tetragonal Sr$_2$Ag$_2$NiO$_2$Se$_2$ in I4/mmm, (100) surface, 7.9 Å thin film by HISS => VBM depth below vacuum 3.8 eV
trigonal RbNaPb$_2$As$_2$ in P3m1, (11$\bar{2}$0) surface, 4.3 Å thin film by MS1 => VBM depth below vacuum 2.8 eV
monoclinic LiMnF$_4$ in P2$_1$/c, (010) surface, 4.6 Å thin film by LDA+U => VBM depth below vacuum 8.5 eV
tetragonal SnSe in I4/m, (110) surface, 12.1 Å thin film by r2SCAN+rVV10 => VBM depth below vacuum 5.4 eV [experiment: SnSe (orthorhombic (GeS-type, Pnma)): ionisation energy 4.92 eV ((100) face, XPS secondary cut-off)]
monoclinic RbZnInAs$_2$ in C2/m, (100) surface, 6.7 Å thin film by hybrid DFT (HSE06) => VBM depth below vacuum 3.9 eV
Hg3SeTe2 in I-4m2, (100) surface, 4.5 Å film by HSE03 => VBM depth below vacuum 5.4 eV
monoclinic Ge$_6$SiC in Cm, (010) surface, 7.5 Å thin film by DFT (PBEsol) => VBM depth below vacuum 4.6 eV
rhombohedral CaSb in R3m, (11$\bar{2}$0) surface, 7.2 Å thin film by HISS => VBM depth below vacuum 4.1 eV
monoclinic ordered In$_{0.4}$Al$_{0.6}$N in C2, (100) surface, 10.9 Å thin film by hybrid DFT (HSE06) => VBM depth below vacuum 4.5 eV
KH2NiPO5 in Pmn21, (100) surface, 8.3 Å film by HISS => VBM depth below vacuum 7.4 eV
tetragonal ordered Mg$_{0.5}$Hg$_{0.5}$Te in I$\bar{4}$2d, (110) surface, 13.7 Å thin film by DFT (PBEsol) => VBM depth below vacuum 5.4 eV
tetragonal Ag$_2$HgSiSe$_4$ in I$\bar{4}$2m, (100) surface, 14.6 Å thin film by WC => VBM depth below vacuum 5.5 eV
tetragonal ordered Cd$_{0.8}$Hg$_{0.2}$Se in I$\bar{4}$m2, (100) surface, 8.6 Å thin film by DFT (r2SCAN) => VBM depth below vacuum 5.9 eV
Cd2HgTe3 in Imm2, (010) surface, 6.9 Å film by optB86b-vdW => VBM depth below vacuum 5.1 eV
orthorhombic CaAg$_2$GeS$_4$ in I222, (100) surface, 6.8 Å thin film by DFT (PBEsol) => VBM depth below vacuum 5.7 eV
monoclinic Ba$_2$ZnSn in P2$_1$/m, (010) surface, 12.0 Å thin film by DFT (PBEsol) => VBM depth below vacuum 2.7 eV
SrO$_2$, (100) slab, ca. 10 Å thick, outermost oxygen exchanged for selenium by hybrid DFT (HSE06) => VBM depth below vacuum 5.7 eV
SrCaMgP$_2$, (110) slab, ca. 8 Å thick, in the ordered crystal's own setting, outermost Ca sites occupied by Hg by DFT (PBEsol) => VBM depth below vacuum 3.9 eV
monoclinic Pb$_4$SnSe$_4$Te in Cm, (010) surface, 4.3 Å thin film by DFT (r2SCAN) => VBM depth below vacuum 4.7 eV
wurtzite CdSe in P6$_3$mc, (10$\bar{1}$0) surface, 7.5 Å thin film by DFT (r2SCAN) => VBM depth below vacuum 6.0 eV [experiment: CdSe (wurtzite, P63mc): ionisation energy 6.62 eV (photothreshold)]
rhombohedral CdHg$_3$Se$_2$Te$_2$ in R3m, (11$\bar{2}$0) surface, 6.7 Å thin film by hybrid DFT (HSE06) => VBM depth below vacuum 5.6 eV
rhombohedral ZnHfN$_2$ in R$\bar{3}$m, (11$\bar{2}$0) surface, 8.3 Å thin film by DFT (PBEsol) => VBM depth below vacuum 4.2 eV
tetragonal CsMgBi in P4/nmm, (100) surface, 5.0 Å thin film by DFT (PBEsol) => VBM depth below vacuum 2.6 eV
In4GaAs5 in I-4m2, (100) surface, 4.2 Å film by DFT (r2SCAN) => VBM depth below vacuum 5.3 eV
tetragonal PtSe in P4$_2$/m, (101) surface, 9.6 Å thin film by DFT (LDA) => VBM depth below vacuum 5.6 eV
IrPTe in P213, (001) surface, 6.0 Å film by hybrid DFT (HSE06) => VBM depth below vacuum 5.3 eV
trigonal CsYCdBr$_6$ in P312, (11$\bar{2}$0) surface, 7.2 Å thin film by DFT (PBEsol) => VBM depth below vacuum 6.7 eV
orthorhombic MgCd$_2$S$_3$ in Cmc2$_1$, (100) surface, 12.2 Å thin film by r2SCAN+D3(BJ) => VBM depth below vacuum 6.6 eV
monoclinic Co$_2$V$_2$O$_7$ in C2/m, (010) surface, 4.2 Å thin film by hybrid DFT (HSE06) => VBM depth below vacuum 6.9 eV
CsMoO3 in P21/m, (110) surface, 8.0 Å film by PBEsol+SOC => VBM depth below vacuum 3.3 eV
monoclinic ordered In$_{0.25}$Al$_{0.75}$P in Cm, (010) surface, 5.9 Å thin film by HISS => VBM depth below vacuum 6.4 eV
tetragonal SrAuAs in I4$_1$md, (110) surface, 6.2 Å thin film by HLE17 => VBM depth below vacuum 4.4 eV